Cr8InGa (No. 83) ((1,1) superlattice) was studied in DFT (LDA) (remark: not the ground state; doubtful), where its density of states within about 0.4 eV of the Fermi energy equals 0.727 states/eV per atom.
Within PET-OMat-S (machine-learned potential), Ni2Pd2Si (No. 65) ((1,1) superlattice) is found to have a V/N of 13.7 Å³ per atom.
Sr4AgAuO4F2 (No. 12) was studied in HISS+SOC, where its theoretical energy band gap equals 4.34 eV.
A sheet of Mn2SSe2 (two layers, parallel, Se over S) was studied in DFT-HSE06, where its theoretical energy band gap equals 0.00 eV.
In the lab, HfRu (Pm-3m) shows a formation enthalpy of -184 kJ/mol (by calorimetry). Within DFT-HSE06, B2 HfRu (remark: doubtful: it includes the strain energy of another functional's geometry) is found to have a ΔHf of -1.06 eV/atom.
YLuTa2N4 (No. 187) ((2,2) superlattice) was studied in AM05, where its density of states within about 0.4 eV of the Fermi energy equals 0.042 states/eV per atom.
Sr2LiCuP2 (No. 25) ((2,2) superlattice) was studied in optB86b-vdW, where its V/N equals 21.4 Å³ per atom.
Within DFT-r2SCAN, TaNbCo8Cu2 (No. 115) ((2,2) superlattice) is found to have a density of states within about 0.4 eV of the Fermi energy of 0.955 states/eV per atom, a spin polarization near EF of -50.83 % and a largest atomic spin magnetic moment of 1.620 Bohr magnetons.